Computed values

ordered Cs₀.₆Li₀.₄YO₂ [R3m] by r2SCAN -> magnetic moment 0.0 μB/atom
Ca₅Pt₃ [I4/mcm] by r2SCAN -> magnetic moment 0.0 μB/atom
alpha-MgCl₂ by DD-r2SCANH -> calculated band gap E_g 9.0 eV [experimental value: band gap = 7.5 eV (estimated from Cl K X-ray emission and absorption spectra)]
BaCa2LaSi2 [P4/nmm] by PBE -> magnetic moment 0.1 μB/atom
ThAuAs [Pnma], (001)-oriented surface by r2SCAN+rVV10 -> workfunction 4.2 eV
HgCd₂Br₆ [R3̄m], (0001)-oriented surface by r2SCAN+rVV10 -> ionization energy 7.2 eV
DyIrGe₂ [Immm] by r2SCAN -> formation energy per atom -0.9 eV/atom
MgNi₆Sb [Fm3̄m], H interstitial (Hᵢ) by r2SCAN -> H binding energy (one added atom) 0.40 eV, volume occupied by a single inserted H atom 1.5 Å³, total magnetic moment of the cell with one extra H atom relative to the pristine cell -1.12 μB
Sr₂ClF₃ [P3̄m1] by r2SCAN -> formation energy per atom -3.9 eV/atom
B1 TlCl by r2SCAN+rVV10 -> volume per atom 32 A^3/atom [experimental value: TlCl (Pm-3m): volume = 29.68 Å³/atom (diffraction)]
Cs₂Sn₂O₃ [I4̄m2] by r2SCAN+rVV10 -> volume per atom 26 A^3/atom [experimental value: Cs2Sn2O3 (Pnma): volume = 26.63 Å³/atom (diffraction)]
Na₃H(OH)₂ [C2/m] by r2SCAN -> density 1.98 g/cc, E_hull (compound itself excluded from the hull) 21 meV atom⁻¹, cohesive energy of the solid 3.12 eV/atom
BaBiO2I [Cmcm] by DD-r2SCANH with spin-orbit coupling -> DD-r2SCANH minimum direct gap minus fundamental gap 0.12 eV
Y₂O₃ [R3̄c] by r2SCAN -> calculated lowest direct bandgap 5.19 eV [experimental value: Y2O3 (Ia-3): band gap = 5.6 eV (approximate)]
Cs₂NaYCl₆ [Fm3̄m] by r2SCAN+rVV10 -> calculated band gap E_g 5.6 eV
BaAuGa [P2₁3], (210)-oriented surface by r2SCAN -> surface energy per unit area 0.7 J m-2
olivine-type Ca₂SiS₄ by r2SCAN+U ΔSCF, scaled to measurement -> predicted lowest 4f → 5d excitation energy of Eu²⁺ 2.27 eV
Si: the Si(001) surface with 4 O added, structure 8f2df3 by our DFT code (PBEsol) -> energy relative to the initial configuration -2.59 eV
Mg₂OsH₆ [Fm3̄m] by r2SCAN -> formation energy per atom -0.4 eV/atom
SrYPd₂ [R3] by LDA -> magnetic moment 0.0 μB/atom
TmGaO₃ [P6₃cm] by r2SCAN -> volume per atom 12 A^3/atom
HfO2: monoclinic HfO2 with 2 Al added, and 2 Hf and 1 O removed, structure e1d2c3 by our DFT code (PBEsol) -> energy relative to the initial configuration -0.66 eV
TmNiBC [P4/nmm] by r2SCAN -> density 8.98 g/cc, E_hull (compound itself excluded from the hull) -62 meV atom⁻¹, electronic density of states at the Fermi level N(E_F) 0.16 per eV per atom
AcTlSi [Imma], (013)-oriented surface by r2SCAN (remark: perhaps lowered by a distortion) -> surface energy per unit area 0.5 J m-2
Rb₂Sn₂O₃ [R3̄m] by vdW-DF-cx -> density 4.72 g/cc, E_hull (compound itself excluded from the hull) -51 meV atom⁻¹
Ti₂Fe₃OsSi₂ [R3m] by r2SCAN -> magnetic moment 0.0 μB/atom
TbZrNi₂Sb₂ [R3m], (0001)-oriented surface by PET-MAD -> MLIP molecular adsorption energy of CH₄ (MLIP-relaxed structures) -0.28 eV, E_ads(dissociated CH₄, adjacent fragments, MLIP//MLIP) -0.97 eV
CaAlB3O7 [Cmme] by r2SCAN -> density 3.45 g/cc, E_hull (compound itself excluded from the hull) -5 meV atom⁻¹, cohesive energy of the solid 6.63 eV/atom [experimental value: density = 3.37 g/cm³ (johachidolite, measured specific gravity)]
LaThN2 [I41/amd], (100) surface by r2SCAN -> workfunction 1.8 eV
NpNiBN [P4/nmm] by r2SCAN -> magnetic moment 0.9 μB/atom
cubic Laves phase ScNi₂, H interstitial (Hᵢ) by r2SCAN -> H binding energy (one added atom) -0.04 eV, volume occupied by a single inserted H atom 3.4 Å³, total magnetic moment of the cell with one extra H atom relative to the pristine cell 0.00 μB
Br–Si–CH₂–Si–CH₃ surface dimer under +1.5% strain by VASP (PBE, half hole) -> Si 2p core-level shift of the left atom 0.55 eV